Calculated properties

crystal & symmetry & theory & result & lab value \\
\hline
KSiF$_5$·H$_2$O & Cmme, orthorhombic & HSE06 & calculated minimum direct band gap 9.22 eV & - \\
tantalum tetrabromide & C2/m, monoclinic & HSE06 & calculated minimum direct band gap 1.89 eV; calculated electronic band gap E$_g$ with SOC included 1.83 eV & - \\
C2Cl6 & C2/m & HSE06 & calculated minimum direct band gap 5.99 eV & - \\
SbSiTe3 & R-3 & HSE06 & calculated minimum direct band gap 0.72 eV & band gap = 0.6 eV (powder, optical absorption edge) \\
Sr(OH)$_2$·H$_2$O & Cm, monoclinic & r2SCAN+rVV10 & calculated minimum direct band gap 5.10 eV & - \\
Cr$_7$Se$_9$Cl$_3$ & P1, triclinic & r²SCAN & calculated minimum direct band gap 0.48 eV & - \\
TlMn$_3$O$_6$ & Cm, monoclinic & HSE06 & calculated minimum direct band gap 2.15 eV & - \\
KTl2GaF6 & R-3 & HSE06 & calculated minimum direct band gap 5.80 eV & - \\
Li8Cu2O5 & I4/m & HSE06 & calculated minimum direct band gap 3.43 eV & - \\
rhombohedral perovskite cesium germanium tribromide & - & HSE06 & calculated minimum direct band gap 1.53 eV & - \\
KTl$_3$CuCl$_5$ & Amm2, orthorhombic & HSE06 & calculated minimum direct band gap 2.69 eV & - \\
PbHgF3 & Cmce & HSE06 & calculated minimum direct band gap 3.71 eV & - \\
Ba$_2$AgIrO$_6$ & I4/m, tetragonal & r²SCAN & calculated minimum direct band gap 0.31 eV & - \\
CaTa$_4$O$_{11}$ & P6$_3$22, hexagonal & HSE06 & calculated minimum direct band gap 5.23 eV; calculated electronic band gap E$_g$ with SOC included 4.95 eV; D$_{calc}$ 7.61 g/cm^3; energy relative to the most stable decomposition products -19 meV atom⁻¹ & band gap = 4.4 eV (powder), band gap = 4.5 eV (optical transmission), density = 7.54 g/cm³ (calciotantite) \\
CsNaCoI4 & I-4 & HSE06 & calculated minimum direct band gap 3.88 eV; D$_{calc}$ 3.60 g/cm^3 & - \\
CdClF & Imma, orthorhombic & HSE06 & calculated minimum direct band gap 4.75 eV & - \\